Calculated properties

AgTeF<sub>5</sub> (No. 15) | r2SCAN | Bader volume averaged over Ag sites: 21.1 Å3 | Bader volume averaged over Te sites: 13.5 Å3 | Bader volume averaged over F sites: 16.8 Å3
Sr<sub>2</sub>Pt<sub>4</sub>Si<sub>3</sub>Sb (No. 115) | r2SCAN | Pt 5d electron count per atom (filled states): 9.1 | centre of gravity of the occupied Pt 5d states with respect to the Fermi energy: -4.01 eV | Si 3p electron count per atom (filled states): 3.0 | centre of gravity of the occupied Si 3p states with respect to the Fermi energy: -3.87 eV | Sb 5s electron count per atom (filled states): 1.6 | centre of gravity of the occupied Sb 5s states with respect to the Fermi energy: -10.25 eV
LaNiCuGa (R3m) | r2SCAN | Bader volume averaged over La sites: 23.8 Å3 | Bader volume averaged over Ni sites: 16.6 Å3 | Bader volume averaged over Cu sites: 16.8 Å3 | Bader volume averaged over Ga sites: 18.5 Å3
Y<sub>6</sub>As<sub>2</sub>TeS<sub>3</sub> (No. 12) | HSE06 | calculated band gap: 0.0 eV
SrFeNiP<sub>2</sub> (No. 119) | r2SCAN | electric field gradient V<sub>zz</sub> at Sr: -1.85 ×10²¹ V/m² | η of the EFG at Sr: 0.07 | magnitude of the Sr quadrupole coupling constant: 13.6 MHz | highest nuclear quadrupole resonance frequency of strontium: 2.27 MHz | electric field gradient V<sub>zz</sub> at Fe: 2.61 ×10²¹ V/m² | η of the EFG at Fe: 0.07
Hf<sub>2</sub>TiAs<sub>3</sub> (No. 164) | r2SCAN | enthalpy of formation: -1.0 eV/atom
Sc6SnTe5 (C2/m) | r²SCAN+rVV10 | unscreened Drude plasma energy: 3.85 eV | unscreened plasma energy (minimum over polarisation directions): 3.56 eV | lowest plasmon energy ħω_pl: 16.42 eV | solar-weighted absorptance of an optically thick sample: 58 % | daylight transmittance of a 10 nm film: 44 % | width of the photon-energy range with hyperbolic dispersion: 0.00 eV
NaGeVSe3 (P21/m) | r²SCAN+rVV10 shifted to the HSE06 gap | refractive index at 589 nm at 3° to the c axis: 3.07 | refractive index at 589 nm nearly parallel to a*: 3.13 | refractive index n<sub>b</sub> at 589 nm: 4.17
Ca3Y2TaN6 (C2/m) | r2SCAN | B<sub>0</sub>: 149 GPa
C<sub>24</sub>H<sub>24</sub>N<sub>10</sub>O<sub>8</sub>Zn (No. 2) | r²SCAN+rVV10 | m<sub>h</sub> at 19° to [100]: 9.7 m_e | effective hole mass 19° away from the [11−1] direction: 15 m_e | effective hole mass 6° away from the [1−1−1] direction: 29 m_e
Pu5Ga3 (I4/mcm) | r2SCAN | DOS at E<sub>F</sub>: 1.11 per eV per atom
CuPd<sub>3</sub>Te<sub>6</sub> (No. 146) | r2SCAN | shortest Cu–Te distance: 2.66 Å | shortest Pd–Te distance: 2.71 Å
Ti<sub>2</sub>NiIn (No. 123) | r2SCAN | elastic constant C<sub>11</sub>: 208 GPa | elastic constant C<sub>12</sub>: 54.7 GPa | elastic constant C<sub>13</sub>: 94.9 GPa | elastic constant C<sub>33</sub>: 187 GPa | elastic constant C<sub>44</sub>: 61.0 GPa | elastic constant C<sub>66</sub>: 41.7 GPa
Rh<sub>2</sub>PdSi (No. 123) | r2SCAN | imaginary part of the interband dielectric function at 0.5 eV: 55 | imaginary part of the interband dielectric function at 0.75 eV: 40 | imaginary part of the interband dielectric function at 1 eV: 33 | imaginary part of the interband dielectric function at 1.25 eV: 31 | imaginary part of the interband dielectric function at 1.5 eV: 27 | imaginary part of the interband dielectric function at 2 eV: 19
SiO2 (Pm-3m) | r2SCAN | bulk modulus (K): 43.2 GPa [experimental value: SiO2 (rutile-type (stishovite), P42/mnm): bulk modulus 302 GPa (ultrasonic interferometry)]
RaAmO3 (R-3c) | r2SCAN | absolute local spin moment on Am including SOC: 4.41 Bohr magnetons
TiTe (No. 194) | HSE06 | calculated band gap: 0.0 eV
Cu3Au4Al2 (C2/m) | r2SCAN | Cu 3d electron count per atom (filled states): 9.8 | centre of gravity of the occupied Cu 3d states with respect to the Fermi energy: -2.94 eV | Au 5d electron count per atom (filled states): 9.7 | centre of gravity of the occupied Au 5d states with respect to the Fermi energy: -5.50 eV | Al 3p electron count per atom (filled states): 2.7 | centre of gravity of the occupied Al 3p states with respect to the Fermi energy: -4.43 eV
Sr<sub>2</sub>Au<sub>4</sub>Ge<sub>3</sub>Si (No. 115) | r2SCAN | enthalpy of formation: -0.5 eV/atom
Cu(IO<sub>3</sub>)<sub>2</sub> (No. 11) | r²SCAN+rVV10 | average volume per atom: 14 Å³ per atom
BaC<sub>2</sub>O<sub>4</sub> (No. 2) | r2SCAN | elastic constant C<sub>11</sub>: 63.5 GPa | elastic constant C<sub>12</sub>: 40.9 GPa | elastic constant C<sub>13</sub>: 37.6 GPa | elastic constant C<sub>22</sub>: 117 GPa | elastic constant C<sub>23</sub>: 50.8 GPa | elastic constant C<sub>33</sub>: 54.0 GPa
C<sub>8</sub>H<sub>12</sub>BGaIN<sub>4</sub>S<sub>2</sub> (No. 12) | r²SCAN+rVV10 | splitting of the top two valence bands: 0.15 eV
Nb<sub>2</sub>CrIr<sub>9</sub> (No. 123) | r2SCAN | magnitude of the Cr quadrupole coupling constant: 3.45 MHz | highest nuclear quadrupole resonance frequency of chromium: 1.72 MHz
MnFeAl<sub>2</sub> (No. 47) | r2SCAN | Re(ε) at 633 nm: 7.6 | Im(ε) at 633 nm: 18